1. Y<sub>5</sub>Ti<sub>3</sub>N<sub>8</sub> (yttrium titanium nitride) (R-3m, rhombohedral), +1.6% [1-100] uniaxial strain: DFT-r2SCAN lattice constant a 6.614 Å, lattice constant c 16.07 Å, density 5.783 g/cm³, mean distance to the nearest neighbour 2.265 Å, shortest distance from Y to its first shell of neighbours 2.320 Å, longest distance from Y to its first shell of neighbours 2.441 Å
2. Zr<sub>2</sub>GeC MAX phase, +1.5% isotropic strain within the (0001) plane: DFT-r2SCAN lattice constant a 3.392 Å, lattice constant c 13.55 Å, density 6.570 g/cm³, mean distance to the nearest neighbour 2.469 Å, shortest distance from C to its first shell of neighbours 2.329 Å, longest distance from C to its first shell of neighbours 2.329 Å
3. BaScAgSe<sub>3</sub> (barium scandium silver selenide) (P2<sub>1</sub>/m, monoclinic), +1.6% isotropic strain within the (001) plane: DFT-r2SCAN lattice constant a 8.476 Å, lattice constant b 4.221 Å, lattice constant c 9.366 Å, density 5.477 g/cm³, mean distance to the nearest neighbour 2.770 Å, shortest distance from Ba to its first shell of neighbours 3.295 Å
4. Ba<sub>2</sub>SrRu<sub>3</sub>O<sub>9</sub> (barium strontium ruthenium oxide) (R-3m, rhombohedral), at p = 1.5 GPa: DFT-r2SCAN lattice constant a 5.671 Å, lattice constant c 21.45 Å, density 6.750 g/cm³, mean distance to the nearest neighbour 2.150 Å, shortest distance from Sr to its first shell of neighbours 2.835 Å, longest distance from Sr to its first shell of neighbours 2.870 Å
5. Sc4BiSe3 (Pmmm), -1.2% uniaxial strain along [010]: DFT-r2SCAN lattice constant a 3.958 Å, lattice constant b 5.565 Å, lattice constant c 7.960 Å, density 5.926 g/cm³, mean distance to the nearest neighbour 2.745 Å, shortest distance from Bi to its first shell of neighbours 2.782 Å
6. UPt (Cmcm): DFT-PBEsol (remark: doubtful: a label or description may not fit the structure that was computed) lattice constant a 4.429 Å, lattice constant b 9.185 Å, lattice constant c 3.973 Å, density 17.80 g/cm³, mean distance to the nearest neighbour 2.619 Å, shortest distance from U to its first shell of neighbours 2.619 Å [measured: a = 3.703, b = 10.792, c = 4.391 Å (diffraction, on the paper's own axes)]
7. SbAlI6 (C2/m): HSE06+D3 lattice constant a 16.14 Å, lattice constant b 13.45 Å, lattice constant c 7.499 Å, density 4.092 g/cm³, mean distance to the nearest neighbour 2.608 Å, β of the conventional cell 114.9 ° [measured: a = 16.44, b = 13.183, c = 7.289 Å (single crystal, single-crystal X-ray diffraction, on the paper's own axes); SbAlI6 (monoclinic): density 4.39 g/cm³ (calculated from X-ray cell)]
8. V-Ru-Fe compound V<sub>5</sub>Ru<sub>2</sub>Fe (I4/mmm, tetragonal): DFT-r2SCAN lattice constant a 4.157 Å, lattice constant c 11.82 Å, density 8.334 g/cm³, mean distance to the nearest neighbour 2.528 Å, shortest distance from V to its first shell of neighbours 2.514 Å, longest distance from V to its first shell of neighbours 3.085 Å
9. Cd3HgZn4Se8 (R3m), at 1.5 GPa: DFT-r2SCAN lattice constant a 4.126 Å, lattice constant c 81.95 Å, density 5.901 g/cm³, mean distance to the nearest neighbour 2.494 Å, shortest distance from Cd to its first shell of neighbours 2.597 Å, longest distance from Cd to its first shell of neighbours 2.627 Å
10. CaCuO2 (Cmmm), at 12 GPa: DFT-r2SCAN lattice constant a 5.295 Å, lattice constant b 10.80 Å, lattice constant c 3.011 Å, density 5.232 g/cm³, mean distance to the nearest neighbour 2.021 Å, shortest distance from Ca to its first shell of neighbours 2.360 Å
11. C6H4ClNO2 (P1), at 4 GPa: r2SCAN+D3(BJ) lattice constant a 3.365 Å, lattice constant b 6.523 Å, lattice constant c 6.669 Å, density 2.037 g/cm³, mean distance to the nearest neighbour 1.206 Å, shortest distance from H to its first shell of neighbours 1.077 Å [measured: C6H4ClNO2 (P1): a = 3.678, b = 6.937, c = 7.037 Å (single crystal, 90 K, single-crystal X-ray diffraction, on the paper's own axes)]
12. β-InSe, -1% isotropic strain within the (0001) plane: r2SCAN+D3(BJ) lattice constant a 3.981 Å, lattice constant c 17.07 Å, density 5.494 g/cm³, mean distance to the nearest neighbour 2.635 Å, shortest distance from In to its first shell of neighbours 2.635 Å, longest distance from In to its first shell of neighbours 2.784 Å [measured: unstrained InSe (P63/mmc): a = 4, c = 16.62 Å (powder, X-ray diffraction); unstrained InSe (hexagonal, P63/mmc): density 5.55 g/cm³]
13. BiSeI (P2<sub>1</sub>/m, monoclinic), +0.5% isotropic strain within the (100) plane: r2SCAN+D3(BJ) lattice constant a 6.758 Å, lattice constant b 4.247 Å, lattice constant c 7.564 Å, density 6.352 g/cm³, mean distance to the nearest neighbour 2.950 Å, shortest distance from I to its first shell of neighbours 3.244 Å [measured: unstrained BiSeI (Pnma): density 7.16 g/cm³ (298 K, X-ray)]
14. Cr<sub>4</sub>ZrSe<sub>8</sub> (chromium zirconium selenide) (P-3m1, trigonal), FM: DFT-PBEsol lattice constant a 7.095 Å, lattice constant c 5.792 Å, density 6.122 g/cm³, mean distance to the nearest neighbour 2.513 Å
15. Ir-Hg-Ga compound Ir<sub>2</sub>HgGa (Fm-3m, cubic): DFT-r2SCAN lattice constant a 6.303 Å, density 17.37 g/cm³, mean distance to the nearest neighbour 2.729 Å
16. SrVNiAs2 (I-4m2): DFT-PBEsol lattice constant a 3.941 Å, lattice constant c 12.21 Å, density 6.075 g/cm³, mean distance to the nearest neighbour 2.567 Å
17. MnAl2Ge (Cmcm), -1.5% biaxial strain in the (010) plane: DFT-PBEsol lattice constant a 3.767 Å, lattice constant b 7.794 Å, lattice constant c 7.763 Å, density 5.291 g/cm³, mean distance to the nearest neighbour 2.458 Å, shortest distance from Al to its first shell of neighbours 2.524 Å
18. Zr-Hg-Al compound Zr<sub>2</sub>HgAl (P4/mmm, tetragonal): DFT-r2SCAN lattice constant a 3.056 Å, lattice constant c 8.613 Å, density 8.463 g/cm³, mean distance to the nearest neighbour 2.985 Å, shortest distance from Hg to another atom 3.056 Å
19. Mn-Ga-Al compound MnGaAl<sub>3</sub> (Imma, orthorhombic), FM: DFT-PBEsol lattice constant a 4.885 Å, lattice constant b 9.639 Å, lattice constant c 6.441 Å, density 4.503 g/cm³, mean distance to the nearest neighbour 2.438 Å
20. Zn<sub>5</sub>MgS<sub>4</sub>Te<sub>2</sub> (R3, rhombohedral): DFT-HSE06 lattice constant a 6.982 Å, lattice constant c 19.84 Å, density 4.369 g/cm³, mean distance to the nearest neighbour 2.409 Å
21. GaBN2 (P-6m2), at 3 GPa: HSE06+D3 lattice constant a 2.902 Å, lattice constant c 6.547 Å, density 3.774 g/cm³, mean distance to the nearest neighbour 1.676 Å, shortest distance from Ga to its first shell of neighbours 1.676 Å, longest distance from Ga to its first shell of neighbours 1.676 Å
22. Sn<sub>3</sub>Ge<sub>2</sub>Si<sub>7</sub> (P3m1, trigonal): DFT-r2SCAN lattice constant a 4.077 Å, lattice constant c 20.00 Å, density 4.025 g/cm³, mean distance to the nearest neighbour 2.433 Å, shortest distance from Si to its first shell of neighbours 2.340 Å, longest distance from Si to its first shell of neighbours 2.604 Å
23. SeO2 (Pmc21), +1% biaxial strain in the (010) plane: HSE06+D3 lattice constant a 5.121 Å, lattice constant b 4.477 Å, density 4.079 g/cm³, mean distance to the nearest neighbour 1.676 Å, shortest distance from O to its first shell of neighbours 1.616 Å, longest distance from O to its first shell of neighbours 1.794 Å [measured: unstrained SeO2 (selenolite, tetragonal, P42/mbc): density 4.161 g/cm³ (299 K, X-ray diffraction)]
24. Ti-Nb-Fe compound Ti<sub>3</sub>NbFe (C2/m, monoclinic): DFT-r2SCAN lattice constant a 15.73 Å, lattice constant b 2.994 Å, lattice constant c 6.758 Å, density 6.255 g/cm³, mean distance to the nearest neighbour 2.596 Å, β of the conventional cell 102.8 °